Simulation summary

According to DFT-PBEsol, ordered Hf0.75Ti0.25Si (Cmmm, orthorhombic) has an enthalpy of formation of -0.56 eV per atom.
According to DFT (r2SCAN), Ti4Co7Ge3Si3 (R3m, rhombohedral) (at 2 GPa) has a change in cell volume of -0.988 %.
As measured, ScFeO3 (R3c) has an ordered moment of 3.71 μB (for Fe, roughly, at 5 K). At the DFT-PBE level, ScFeO3 (R-3, rhombohedral) shows a largest single-site spin moment (m_max) of 3.691 Bohr magnetons.
At the revTPSS level, HfCrC2 (P4/mmm, tetragonal) (remark: not the ground state; doubtful: it includes the strain energy of another functional's geometry) shows an enthalpy of formation of -0.31 eV per atom.
At the PBE+D3(BJ) level, PbHgSeTe (R3m) shows a calculated Eg^dir of 0.888 eV.
At the DFT (LDA) level, Li2GaAlO4 (C2/m) shows a conduction-band effective mass of 0.48 m0.
At the DFT (r2SCAN) level, LaFeAl2O6 (Fm-3m) (remark: not the ground state; doubtful) shows a density of states within about 0.2 eV of the Fermi energy of 0.140 states/eV per atom and a spin polarisation of the electronic states near the Fermi level of -96.40 %.
According to DFT (r2SCAN), BaPb3 (R-3m, rhombohedral) (sheared by +2.25% between the [0001] and [11-20] axes) has a density of states within about 0.4 eV of the Fermi energy of 0.479 states/eV per atom, a strain-induced change in total energy of 1.011 meV per atom and a shear stress τ of 0.419 GPa.
In experiments on unstrained InFeO3 (P63/mmc), the volume is 11.67 Å³/atom (296 K, diffraction). At the DFT-PBE level, InFeO3 (R32, rhombohedral) (under uniaxial strain of +3% in the [0001] direction) shows a V/N of 11.9 Å^3/atom.
According to LDA (VWN), EuAg3Au2 (Cmmm, orthorhombic) has a calculated VBM–CBM gap of 0.00 eV.
At the GLLB-SC level, ordered Sn0.5Ge0.5Se0.25Te0.75 (Pm, monoclinic) (+1% biaxial strain parallel to (001)) shows a calculated VBM–CBM gap of 0.92 eV.
When Mg2NF (I41/amd) is measured, the volume is 11.00 Å³/atom (diffraction). At the PET-MAD-S 1.6 (machine-learned potential) level, Mg2NF (P-3m1) shows a V/N of 11.6 Å^3/atom.
According to PBE+U, Li5Mn3P4O16 (Pm) has a lattice parameter a of 4.769 Å, a lattice parameter b of 5.997 Å, a c-axis length of 10.55 Å and a conventional-cell β of 90.90 °.
At the HSE03 level, a two-dimensional crystal of ordered GaSe0.5S0.5 (strained +2% along both in-plane axes) (remark: doubtful) shows an ionization potential of 6.51 eV.
At the DFT-PBE level, TiCoNi2Al2 (Amm2, orthorhombic) shows an enthalpy of formation of -0.47 eV per atom.
According to DFT (LDA), Ta2Nb2C3 (I4/mmm, tetragonal) (in the unit cell of Cr2Nb2C3) has a density of states within about 0.2 eV of the Fermi energy of 0.370 states/eV per atom.